At the revPBE level, LuYIr₆B₂C₂ [P6̄m2, #187] (remark: doubtful: it includes the strain energy of another functional's geometry) shows a ΔE_mix vs. P6/mmm LuYIr₆B₄ and P6/mmm LuYIr₆C₄ of -5.548 meV atom⁻¹.
According to PBEsol, ScInAlGaO₆ [R3, #146] has a C44 of 82.35 GPa, a Γ-point frequency of the computational cell's topmost phonon branch of 662.2 cm⁻¹, a ΔE_mix vs. R3 ScInGa₂O₆ and R3 ScInAl₂O₆ of 3.680 meV atom⁻¹, a Poisson's ratio (Voigt–Reuss–Hill average) of 0.313, an aggregate compressional wave velocity VP of 7.544 km s⁻¹ and a shear sound speed (polycrystalline) of 3.938 km s⁻¹.
At the MACE-MPA-0 (machine-learned potential) level, In₂Al₃As₄P [Imm2, #44] shows a bulk elastic modulus of 69 GPa.
At the PBEsol level, TiAl₂ (0 0 1) [I4₁/amd, #141] (18.1 Å thick film) shows a surface formation energy of 1.75 J/m².
According to PBEsol, the (100) surface of MgZn4S5 [I-4] (4.3 Å film) has an IP of 6.37 eV.
At the LDA level, the (0 1 0) face of BiSeCl (bismuth selenochloride) [Pnma, #62] (4.2 Å thick film) (remark: doubtful: it includes the strain energy of another functional's geometry) shows a surface formation energy of 0.30 J/m².
According to HSEsol, the (010) surface of Sb2SSeTe [P21/m] (4.1 Å film) has an IP of 5.84 eV.
At the PBE level, Nb incorporated on the Mo sublattice in a sheet of ZrMo₂O₈ (zirconium molybdate) (x_Nb = 25%) (remark: doubtful) shows a CBM depth below vacuum of 8.25 eV.
According to PBEsol, the (0001) surface of hcp Co [P63/mmc] (9.9 Å film) has a surface formation energy of 2.54 J/m². In experiments on Co (β (HCP), P63/mmc), the mean surface energy is 2.1 J/m².
At the GLLB-SC level, AlGaN₂ [P3m1, #156] shows a computed electronic band gap of 4.43 eV.
At the r2SCAN level, Nb₂AsP [Cc, #9] shows an a of 9.611 Å, a length of lattice vector b of 9.611 Å and a c lattice constant of 6.279 Å.
According to PET-OMat-S (machine-learned potential), a neutral Al interstitial in Al3BN4 [P-42m] (under +2.4% of biaxial strain in the (001) plane, 32-atom cell, from the pure elements) has a formation enthalpy of 4.26 eV.
According to PBE+D3(BJ), an ultrathin sheet of rhombohedral tungsten disulphide (3 layers thick) has a cleaving energy of 0.58 J/m².
According to LDA, RuPdGeSi [P2₁, #4] (remark: doubtful: it includes the strain energy of another functional's geometry) has a formation energy per atom of -0.48 eV/atom.
According to PBEsol, LuTaO₄ (lutetium tantalate) [Cmmm, #65] has a mean atomic volume of 12.8 Å^3/atom. Experiment gives LuTaO4 (P2/c) a volume of 11.92 Å³/atom (diffraction).
At the r2SCAN level, the (101) surface of C16 Zr2Ni [I4/mcm] (8.2 Å film) (remark: doubtful: it includes the strain energy of another functional's geometry) shows a surface formation energy of 1.86 J/m².
At the PBE+U level, Ca₃MnO₄ (0 1 0) [C2/m, #12] (6.6 Å thick film) shows a total magnetic moment per atom of 0.62 μB per atom.
At the PET-MAD-S 1.6 (machine-learned potential) level, HfTiSi₄ (1 1 0) [F222, #22] (6.3 Å thick film) shows a surface formation energy of 2.29 J/m².
At the r2SCAN level, S incorporated on the Sb sublattice in SrCuSb [P6₃/mmc, #194] (1 out of 8) (remark: doubtful) shows a density of states within about 0.4 eV of the Fermi energy of 0.234 states/eV per atom.
According to PBE, NaAlGe [P4/nmm, #129] has an a of 4.192 Å, a c lattice constant of 7.444 Å, a ρ_calc of 3.112 g/cm^3, an average nearest-neighbor distance of 2.812 Å and a separation of the closest pair of atoms of 2.640 Å. Experimentally, NaAlGe (P4/nmm) has a = 4.163, c = 7.415 Å (anti-PbFCl type, tetragonal, XRD).
According to PBE, MgZnSi₂P₃N [P1, #1] (remark: doubtful) has a hole effective mass (harmonic mean over directions) of 0.662 m0.
According to HSE06@PBE, orthorhombic indium monosulfide (0 0 1) (7.9 Å thick film) has a computed electronic band gap of 1.92 eV. When bulk InS (orthorhombic, Pnnm) is measured, the band gap is 2.07 eV (4.2 K).
At the PBE+U level, MnFeS₂O₈ [C2/m, #12] shows an effective mass of electrons of 0.46 m0.
At the PBEsol level, Cs₂MnF₆ (cesium hexafluoromanganate(IV)) [Fm3̄m, #225] shows an a of 8.882 Å, a ρ_calc of 4.121 g/cm^3, an average nearest-neighbor distance of 2.115 Å and an average nearest-neighbor distance for fluorine atoms of 1.815 Å. Experiment gives it a = 8.972 Å (powder, experimental value quoted from Hoppe and Hofmann) and a density of 4.068 g/cm³ (K2PtCl6 type, X-ray density).